{"compound": "cubic perovskite MoBaO₃", "space_group": "Pm-3m", "method": "MACE-MPA-0 (machine-learned potential)", "volume [Å³/atom]": 14.3}
{"compound": "AlBiO₃", "space_group": "R3m", "system": "biaxially strained by +1.5% in the (0001) plane", "method": "DFT-PBEsol", "volume [Å³/atom]": 11.5}
{"compound": "ReVTa", "space_group": "Imma", "method": "PET-MAD-S 1.6 (machine-learned potential)", "volume [Å³/atom]": 15.6}
{"compound": "VHfO₄", "space_group": "P-4m2", "method": "SevenNet-0 (machine-learned potential)", "volume [Å³/atom]": 10.4}
{"compound": "CuSc₃S₃Te₂", "space_group": "P-62m", "method": "DFT (LDA)", "volume [Å³/atom]": 31.0}
{"compound": "ordered Mg₀.₂₅Cd₀.₂₅Zn₀.₅Te", "space_group": "P3m1", "method": "WC", "volume [Å³/atom]": 31.4}
{"compound": "SnZrHf₂Se₈", "space_group": "I-42m", "method": "DFT-r2SCAN", "volume [Å³/atom]": 24.2}
{"compound": "ordered W₀.₇₅Mo₀.₂₅SSe", "space_group": "P3m1", "system": "biaxially strained by -1% in the (0001) plane", "method": "PBE+D3(BJ)", "volume [Å³/atom]": 18.2}
{"compound": "NbZr₂HfO₈", "space_group": "I-4", "system": "-2% uniaxial strain parallel to [001]", "method": "DFT-PBE", "volume [Å³/atom]": 11.2}
{"compound": "anti-NiAs-type NbN", "system": "initially NiAs-type", "method": "PET-OMAD-S (machine-learned potential)", "volume [Å³/atom]": 10.7, "measured": "volume = 10.55 Å³/atom (diffraction)"}
{"compound": "Al2B2N3Sb", "space_group": "P3m1", "method": "DFT-PBEsol", "volume [Å³/atom]": 11.1}
{"compound": "PtPd5Si3", "space_group": "Amm2", "system": "+0.75% uniaxial strain along [001]", "method": "DFT-PBE", "volume [Å³/atom]": 14.5}
{"compound": "AuPt", "space_group": "R-3m", "system": "biaxially strained by +1.6% in the (0001) plane", "method": "DFT-PBEsol", "volume [Å³/atom]": 16.3}
{"compound": "SrRuS3", "space_group": "Pm-3m", "method": "SevenNet-l3i5 (machine-learned potential)", "volume [Å³/atom]": 21.7}
{"compound": "MoGeSi", "space_group": "I4mm", "system": "biaxially strained by +1.2% in the (110) plane", "method": "DFT-PBEsol", "volume [Å³/atom]": 14.3}
{"compound": "Mn₆HfSiP₃", "space_group": "P-6m2", "method": "DFT-PBE", "volume [Å³/atom]": 12.4}